Simulation summary

PBEsol gives Pb2CaBiBr2Cl in P4/mmm a cell volume per atom of 33.9 Å^3/atom. LDA gives Hf₂InC MAX phase in P6₃/mmc (at 16 GPa) a cell volume per atom of 15.4 Å^3/atom. SCAN+rVV10 predicts that SiO₂ in P2₁ (at 4 GPa) has a cell volume per atom of 12.6 Å^3/atom. Experiment gives SiO2 (P3221) at ambient pressure a volume of 12.56 Å³/atom (298 K, diffraction). PET-OMAD-S (machine-learned potential) predicts that BaMg₂As₂ in C2/m has a cell volume per atom of 26.5 Å^3/atom. PBE0-1/3 gives Cd₅S₂Te₃ in Imm2 a cell volume per atom of 30.7 Å^3/atom. r²SCAN gives ScHfMo₄ in F4̄3m a cell volume per atom of 18.0 Å^3/atom. rMS-RPBEl predicts that TaVIr6Al4 in I4/mmm (+1.2% uniaxial strain along [001]) has a cell volume per atom of 13.9 Å^3/atom. PBEsol predicts that Lu₂WO₆ in I4̄2m has a cell volume per atom of 13.4 Å^3/atom. In the lab, Lu2WO6 (P2/c) shows a volume of 11.96 Å³/atom (300 K, diffraction). PBEsol predicts that CoGa₂Se₄ in I4̄2m has a cell volume per atom of 22.8 Å^3/atom. r²SCAN gives In₄GaN₅ in R3̄m a cell volume per atom of 12.0 Å^3/atom. PBEsol gives FeGe in Pm-3m a cell volume per atom of 11.6 Å^3/atom. Experiment gives FeGe (P213) a volume of 12.89 Å³/atom (diffraction). PET-OMat-S (machine-learned potential) gives TaV₂Ge₆ in C222 a cell volume per atom of 15.4 Å^3/atom. HSE06 predicts that Hf2ScCu3Al6 in C2/m has a cell volume per atom of 16.2 Å^3/atom. PET-OMat-S (machine-learned potential) predicts that RbVI6 in C2/m has a cell volume per atom of 44.5 Å^3/atom. r²SCAN predicts that Mg₂TiSe₄ in Fd3̄m (at 1.5 GPa) has a cell volume per atom of 23.0 Å^3/atom. PBEsol gives Rb₂ZnO₂ in Ibam a cell volume per atom of 18.5 Å^3/atom. Experiment gives Rb2ZnO2 (P21/c) a volume of 21.15 Å³/atom (diffraction).